DFT results

wurtzite AlSb (P63mc), under biaxial strain of -2.4% in the (11-20) plane by PBEsol => atomic volume 28 Å³/atom [observed: unstrained AlSb (F-43m): volume 28.86 Å³/atom (diffraction)]
GeSi4C5 (R3m) by PET-OMat-S (machine-learned potential) => bulk elastic modulus 200 GPa
hexagonal FeVN2Cl2 (P-6m2), uniaxially strained by +2% along [1-100], zero transverse strain by rev-vdW-DF2 => DOS near E_F (about ±0.2 eV) 0.456 states/eV per atom, degree of spin polarisation around E_F 19.88 %, largest single-site spin moment (m_max) 3.411 μ_B, energy relative to the unstrained structure 3.254 meV/atom, uniaxial stress (tension positive) 3.550 GPa
quartz-type GeO2 by LDA => calculated band gap 3.4 eV [observed: band gap 6.6 eV (hexagonal, quartz type)]